DFT results

1. tetragonal N4Sc3U in I4/mmm: r²SCAN elastic modulus 325 GPa
2. orthorhombic Co2O5Sr2 in Ima2: r2SCAN+U+rVV10 volume 12.9 Å³ per atom [measured: volume = 13.36 Å³/atom (diffraction)]
3. tetragonal PbSe in P4/nmm: HSE06 calculated Eg 0.62 eV [measured: PbSe (halite, Fm-3m): band gap = 0.27 eV]
4. triclinic Ba2O9Si3Sr in P-1: a learned potential, quasi-harmonic to first order, on a structure that the potential relaxed and DFT didn't αL (directional avg., 300 K, ML potential) 6.5 ppm/°C, MLIP-predicted mean CLTE, 300 K to 1000 K 7.5 ppm/°C, thermodynamic Grüneisen parameter at room temperature computed with a machine-learned interatomic potential 0.74, thermal pressure coefficient at room temperature from a machine-learning potential 1.43 MPa/K
5. monoclinic Ni3O12Sr2Te2 in C2: r²SCAN (remark: the magnetic order is undecided) maximum magnetic moment on an individual atom 1.58 μB, magnetization 0.17 T, absolute spin polarisation at the Fermi level 18 %, lowest energy among non-FM spin configurations, referenced to FM 2 meV per magnetic atom
6. cubic FeNbO4 in F-43m: PBE formation energy per atom -2.04 eV per atom
7. triclinic C14Cs2O4 in P-1: r2SCAN+rVV10 ρ 2.75 g cm⁻³, energy relative to competing phases 99 meV atom⁻¹, cohesive energy Ec 6.63 eV per atom
8. hexagonal IrTe3Zr4 in P-6m2: r²SCAN volume 23.6 Å³ per atom
9. hexagonal CuGeLa in P6_3/mmc: r²SCAN ρ 6.91 g cm⁻³, energy relative to competing phases -58 meV atom⁻¹, cohesive energy Ec 4.65 eV per atom, density of states at the Fermi level 0.19 per eV per atom
10. monoclinic B2O3 in Cm: r2SCAN+rVV10 volume 9.7 Å³ per atom [measured: B2O3 (P3121): volume = 9.05 Å³/atom (diffraction)]
11. U3Ir4Ge4 in P-4m2: r²SCAN formation energy per atom -0.65 eV per atom
12. cubic Ru2ZnZr in Fm-3m: r²SCAN net spin moment 0.00 μ_B/atom
13. NaBO2 in R-3c: HSE06 net spin moment 0.00 μ_B/atom
14. tetragonal BaF4Zn in I4/mcm: PBE volume 17.2 Å³ per atom [measured: BaF4Zn (Cmc21): volume = 14.79 Å³/atom (10 K, diffraction)]
15. triclinic ITaTe4 in P-1: r2SCAN+rVV10 ρ 6.93 g cm⁻³, energy relative to competing phases -15 meV atom⁻¹, cohesive energy Ec 3.62 eV per atom
16. Ba3BeS4 in I-43m: PBE volume 26.2 Å³ per atom